Simulation summary

* B19 TiAu martensite, (100) plane strained biaxially by -3%: DFT (LDA) magnetization M 0.00 μ_B/atom
* Fe₅Pt in #65: DFT (LDA) magnetization M 2.26 μ_B/atom
* Fe₃Ge in #225, -2.4% uniaxial strain parallel to [111]: r2SCAN+rVV10 magnetization M 1.76 μ_B/atom [experiment: unstrained Fe3Ge (Fm-3m): saturation moment per atom = 1.323 μB (saturation magnetisation)]
* hexagonal Gd₂O₃ in #164, (101̄0) plane strained biaxially by -1.2%: DFT (r2SCAN) magnetization M 2.80 μ_B/atom
* B2 NiMn, -1.6% uniaxial strain parallel to [110]: DFT (LDA) magnetization M 2.15 μ_B/atom
* Fe₄Al₃ in #139, +4.5% uniaxial deformation along [001], cell otherwise fixed: DFT (LDA) magnetization M 1.13 μ_B/atom
* MnAl in #221: DFT-PBEsol magnetization M 0.92 μ_B/atom
* Co2Ni3Ag in P4/mmm, +1.5% biaxial strain in the (001) plane: MGGAC magnetization M 0.97 μ_B/atom
* NiCoS₂ in #115, +0.5% uniaxial strain parallel to [100]: r2SCAN+rVV10 magnetization M 0.00 μ_B/atom
* PtNi₂Zn in #119: DFT (r2SCAN) magnetization M 0.38 μ_B/atom
* Ir₂Cu₂Ni in #12: hybrid DFT (HSE06) magnetization M 0.15 μ_B/atom
* Ni4N in Pm-3m, -1.2% biaxial strain in the (001) plane: DFT (LDA) magnetization M 0.27 μ_B/atom
* W₃Fe in #166: SOGGA magnetization M 0.00 μ_B/atom
* MgGdPtGe₂ in #119: LDA+U magnetization M 1.41 μ_B/atom
* BaIrSiO₆ in #149, -2% uniaxial strain parallel to [112̄0]: DFT-PBEsol magnetization M 0.14 μ_B/atom
* K₂CrOCl₅ in #8: PBEsol+SOC magnetization M 0.11 μ_B/atom
* Cr₆ZnSi in #123: DFT-PBEsol (remark: doubtful) magnetization M 0.61 μ_B/atom
* BaMnWO₆ in #149, -2% uniaxial strain parallel to [112̄0]: PBEsol+U magnetization M 0.33 μ_B/atom
* orthorhombic CuGeO₃ in #51, (001) plane strained biaxially by -1%: HSE06+D3(BJ) (remark: not the ground state) magnetization M 0.20 μ_B/atom
* MnAu₂Ga in #225, +2.4% uniaxial strain parallel to [110]: WC magnetization M 0.99 μ_B/atom
* AgMn₂GaTe₄ in #121: DFT (r2SCAN) magnetization M 0.00 μ_B/atom
* Cr₃Al in #225, using the Co₃Al cell parameters: DFT-PBEsol magnetization M 0.00 μ_B/atom
* TaFeNiAl in #119: MS-PBEl magnetization M 0.50 μ_B/atom
* MgY₂Cu in #99, using the MgY₂Ag cell parameters: LDA+SOC magnetization M 0.00 μ_B/atom